First-principles data

Formula & Space group & Case & Theory & Volume [Å³/atom] & experimental value \\
\hline
RuMo2Si2 & C2/m & - & PET-OMat-S (machine-learned potential) & 14.4 & - \\
Ni$_{4}$PtIrSi$_{6}$ & #25 & - & PBEsol & 12.3 & - \\
ScHfNO2 & I212121 & +1% biaxial strain in the (001) plane & PBEsol & 12.2 & - \\
Mg$_{3}$BN$_{3}$ & #123 & - & r2SCAN & 10.6 & Mg3BN3 (P63/mmc): volume = 12.46 Å³/atom (diffraction) \\
Sb$_{2}$S$_{3}$ & #167 & at 1.5 GPa & HSE06 & 26.5 & Sb2S3 (Pnma) at ambient pressure: volume = 24.37 Å³/atom (diffraction) \\
Fe$_{2}$HfB$_{2}$ & #139 & (001) in-plane biaxial strain of +1.5% & mBEEF & 10.4 & - \\
Pb3HgTe4 & P4/mmm & - & SCAN & 32.7 & - \\
SnCuAu$_{2}$ & #225 & at 6 GPa & LAK & 17.9 & - \\